Computed values

Calculations on SrCaMoWO8 [I-4] with GGA-PBEsol yield a directional harmonic mean hole mass ⟨1/m_h*⟩⁻¹ of 2.373 mₑ.
With GGA-PBEsol, we obtain for Pb2TiNbO6 [P4/mmm] (-3% uniaxial strain along [110]) a density of states N(E) averaged over approximately E_F ± 0.2 eV of 0.233 states/eV per atom and a uniaxial tensile stress (negative in compression) of -5.534 GPa.
Calculations on RuIrO4 [P-421m] (+3% biaxial strain in the (110) plane) with r2SCAN+rVV10 yield a density of states N(E) averaged over approximately E_F ± 0.4 eV of 0.484 states/eV per atom.
With GGA-PBEsol, we obtain for BaCa2F6 [P-3m1] (P3m1 order with 17% unlike pairs) a total energy minus that of the P-3m1 configuration in which 33% of pairs are unlike of -3.909 meV per atom.
With GGA-PBE, we obtain for cubic columbium carbide (+2.25% biaxial strain in the (001) plane, other dimensions held) a minimum optical phonon frequency ω_min at the Γ point (imaginary modes negative) of 450.4 cm-1.
Calculations on Sn3Si5C4Ge4 [P3m1] (at 10 GPa) with r²SCAN yield a mean atomic volume of 16.3 Å³/atom.
Calculations on Mo4InSe8 [F-43m] with GGA-PBE (remark: doubtful: the average over energy may be far from the value at the Fermi level itself, and can even change the other way) yield a density of states N(E) averaged over approximately E_F ± 0.4 eV of 0.392 states/eV per atom.
With PBEsol+D3, we obtain for wurtzite AlN [P63mc] a minimum optical phonon frequency ω_min at the Γ point (imaginary modes negative) of 236.4 cm-1.
Calculations on CdHgBeTe3 [P3m1] (-1.5% uniaxial strain along [1-100]) with MACE-MPA-0 (machine-learned potential) yield a strain energy of 0.866 meV per atom and a uniaxial tensile stress (negative in compression) of -0.577 GPa.
With GGA-PBEsol, we obtain for HfGeSi4N8 [Pm] (+0.75% uniaxial strain along [010]) a maximum distance from Hf to its first-shell neighbors of 2.035 Å and an avg. transverse strain ε_T of -0.157 %.
Calculations on HfVO4 [P-421m] (-1% biaxial strain in the (001) plane) with GGA-PBE yield a net spin moment of 0.17 μ_B/atom.
Calculations on D023 hafnium trialuminide [I4/mmm] (+0.75% biaxial strain in the (100) plane) with r²SCAN yield a density of states N(E) averaged over approximately E_F ± 0.2 eV of 0.271 states/eV per atom, a strain energy of 1.417 meV per atom and an average in-plane normal stress (+ tensile, − compressive) of 1.815 GPa.
With GGA-PBEsol, we obtain for VMn2 [P-3m1] an E_f of 0.08 eV atom⁻¹.
With GGA-PBE, we obtain for Ca2HgSb [Fm-3m] a density of states N(E) averaged over approximately E_F ± 0.2 eV of 0.755 states/eV per atom and an average v_F of 5.610 10⁵ m/s.
With GGA-PBE, we obtain for KYS2 [R-3m] (+3% biaxial strain in the (0001) plane, other dimensions held) a nearest-neighbor distance averaged over all atoms of 2.930 Å, a min. S–1NN distance of 2.812 Å and a maximum distance from S to its first-shell neighbors of 2.812 Å.
With GGA-PBE, we obtain for TaVO5 [I4mm] (on the lattice of TaNbO5) (remark: doubtful: the gap is so narrow that the bands may be crossed or inverted) a computed electronic band gap of 0.07 eV.
With PET-MAD-S 1.6 (machine-learned potential), we obtain for SnSi3C4 [P-43m] (remark: without LO-TO splitting) a highest phonon wavenumber at q = 0 (without LO–TO splitting) of 829 cm-1.
With GGA-PBEsol, we obtain for cubic trihafnium tetranitride (remark: without LO-TO splitting) a highest phonon wavenumber at q = 0 (without LO–TO splitting) of 686 cm-1.
With r²SCAN, we obtain for TaNbO5 [P2/m] (-2.4% biaxial strain in the (001) plane) a strain energy of 4.923 meV per atom and an average in-plane normal stress (+ tensile, − compressive) of -1.756 GPa.
Calculations on Hf3CrN4 [C2/m] with HSE06 yield a maximum local spin moment of 2.110 Bohr magnetons.
Calculations on FeNiB [Ima2] with LDA yield a density of states N(E) averaged over approximately E_F ± 0.2 eV of 0.828 states/eV per atom, a spin polarisation in the vicinity of the Fermi level of -33.68 % and a maximum local spin moment of 1.635 Bohr magnetons.
With GGA-PBEsol, we obtain for half-Heusler LuNiBi [F-43m] (-1.5% biaxial strain in the (001) plane, other dimensions held) (remark: without LO-TO splitting) a highest phonon wavenumber at q = 0 (without LO–TO splitting) of 195 cm-1.
With GGA-PBE, we obtain for Ga3AlO6 [Cm] (+4.5% shear strain between [100] and [010]) a strain energy of 6.474 meV per atom and a tangential stress of 4.354 GPa.
With PW91, we obtain for PdNi7Si8 [Cm] (remark: doubtful: it includes the strain energy of another functional's geometry) an E_f of -0.46 eV atom⁻¹.
Calculations on Hg2SSe [P3m1] (+1.5% uniaxial strain along [0001]) with GGA-PBE yield an a-axis lattice constant of 4.315 Å, a lattice constant c of 7.205 Å, a mass density of 7.323 g/cm³, a nearest-neighbor distance averaged over all atoms of 2.634 Å, a min. Hg–1NN distance of 2.607 Å and a maximum distance from Hg to its first-shell neighbors of 2.730 Å.
Calculations on Pt2PdNiSi4 [Pm] (+3.6% shear strain between [100] and [010]) with PET-OMat-S (machine-learned potential) yield a strain energy of 3.496 meV per atom and a tangential stress of 2.143 GPa.
Calculations on SbAs [R3m] (+4.5% shear strain between [11-20] and [0001]) with r²SCAN (remark: without LO-TO splitting) yield a highest phonon wavenumber at q = 0 (without LO–TO splitting) of 197 cm-1.
With LDA, we obtain for HgZnSe2 [C2/m] (remark: doubtful: it includes the strain energy of another functional's geometry) a ΔE relative to P-3m1 of 22.37 meV per atom.
In experiments on ScN (Fm-3m), the highest zone-centre phonon is 340.7 cm⁻¹ (film, spectroscopic ellipsometry). Calculations on B1 scandium(III) nitride with LDA (remark: without LO-TO splitting) yield a highest phonon wavenumber at q = 0 (without LO–TO splitting) of 317 cm-1.
With rVV10, we obtain for In4Se3S [P3m1] a directional harmonic mean hole mass ⟨1/m_h*⟩⁻¹ of 0.121 mₑ.
Calculations on In3GaSe4 [P3m1] (-1% biaxial strain in the (0001) plane) with PBE+D3(BJ) yield a strain energy of 1.763 meV per atom and an average in-plane normal stress (+ tensile, − compressive) of -0.871 GPa.
Calculations on ZnSc2SiO6 [I4/m] with LDA yield a mean atomic volume of 9.3 Å³/atom.